DFT results

BaSi5PN9 (Cm) / DFT (r2SCAN) / average volume per atom: 12 A^3/atom
Ti2Ta2Ni11Te (I-4m2) / DFT (r2SCAN) / average volume per atom: 13 A^3/atom
LiVO3 (C2/c) / r2SCAN+U / average volume per atom: 13 A^3/atom
Y5Se6S2 (P4332) / DFT (r2SCAN) / average volume per atom: 29 A^3/atom
Mg2Zn3Sb4O15 (P3c1) / DFT (r2SCAN) / average volume per atom: 11 A^3/atom
CaGa2Si2 (P-3m1) / DFT (r2SCAN) / average volume per atom: 21 A^3/atom
Pm4C2O (R-3m) / rev-vdW-DF2 / average volume per atom: 20 A^3/atom
LaPd2Sn (P2/m) / DFT (r2SCAN) / average volume per atom: 22 A^3/atom
BiAl3Te6 (P-31m) / r2SCAN+rVV10 / average volume per atom: 33 A^3/atom
Li3InSe2Cl2 (P-4m2) / r2SCAN+rVV10 / average volume per atom: 23 A^3/atom
Zr3Ta2N6 (P-3m1) / DFT (r2SCAN) / average volume per atom: 12 A^3/atom
Sc5Mg12Al (P31m) / DFT (r2SCAN) / average volume per atom: 23 A^3/atom
Be2InSi2N5 (C2) / DFT (r2SCAN) / average volume per atom: 10 A^3/atom
MgNb2O6 (P-3) / DFT (r2SCAN) / average volume per atom: 12 A^3/atom [measured: MgNb2O6 (Pbcn): volume = 11.31 Å³/atom (diffraction)]
SrBi2O2F4 (I4/mmm) / r2SCAN+rVV10 / average volume per atom: 15 A^3/atom
2H-MoS2 / r2SCAN+D4 / average volume per atom: 18 A^3/atom [measured: volume = 17.86 Å³/atom (diffraction)]